We ran HSE06 on AgZn2GaS4 (space group Aem2, orthorhombic) and found that its cell volume per atom is 20.8 Å³ per atom.

We ran PET-OMat-S (machine-learned potential) on MgYPd (space group P-62m) and found that its cell volume per atom is 21.9 Å³ per atom.

We ran MACE-MPA-0 (machine-learned potential) on CeCoNiAs2 (space group P4/nmm, tetragonal) and found that its cell volume per atom is 16.3 Å³ per atom.

We ran BEEF-vdW on MgGa (space group C2/m, monoclinic) (-0.8% [001] uniaxial strain) and found that its cell volume per atom is 19.9 Å³ per atom. Experimentally, unstrained MgGa (I41/a) has a volume of 19.16 Å³/atom (diffraction).

We ran LAK on Nb2MoGe2Si4 (space group C2, monoclinic) (at 6 GPa) and found that its cell volume per atom is 14.6 Å³ per atom.

When ZrSiO4 (space group I41/amd, tetragonal) ((110) plane strained biaxially by +1%) is calculated with PBEsol, the cell volume per atom is 11.0 Å³ per atom. In the lab, unstrained ZrSiO4 (I41/amd) shows a volume of 10.91 Å³/atom (diffraction).

When LiZnGe (space group P63/mmc, hexagonal) is calculated with optB88-vdW, the cell volume per atom is 16.8 Å³ per atom. In the lab, LiZnGe (P-6m2) shows a volume of 16.49 Å³/atom (diffraction).

When PtAu (space group Cmmm, orthorhombic) is calculated with EAM (force field), the cell volume per atom is 16.3 Å³ per atom.

When C24H12 (space group P21/c, monoclinic) (at 6 GPa) is calculated with rVV10, the cell volume per atom is 7.8 Å³ per atom. Measurements on C24H12 (P21/c) at ambient pressure find a volume of 9.85 Å³/atom (diffraction).

We ran EAM (force field) on TaPd3 (space group Pmmn) and found that its cell volume per atom is 15.8 Å³ per atom. In experiments on TaPd3 (I4/mmm), the volume is 15.01 Å³/atom (diffraction).

When cubic KNbO3 (-0.5% [001] uniaxial strain) is calculated with PBEsol, the cell volume per atom is 12.6 Å³ per atom. When unstrained KNbO3 (P4mm) is measured, the volume is 12.98 Å³/atom (diffraction).

We ran SCAN0 on Cd4SSe2Te (space group I-42m) and found that its cell volume per atom is 28.9 Å³ per atom.

We ran rev-vdW-DF2 on Li2TiI6 (space group P-31m, trigonal) and found that its cell volume per atom is 32.0 Å³ per atom.

When TeO3 (space group R-3c) is calculated with HSE06, the cell volume per atom is 11.5 Å³ per atom. As measured, it has a volume of 11.27 Å³/atom (diffraction).

When LaY5As6 (space group C2/m, monoclinic) ((010) plane strained biaxially by +1%) is calculated with PBEsol, the cell volume per atom is 24.9 Å³ per atom.

We ran PBEsol on Y3Zn2Ga (space group P-3m1, trigonal) and found that its cell volume per atom is 21.9 Å³ per atom.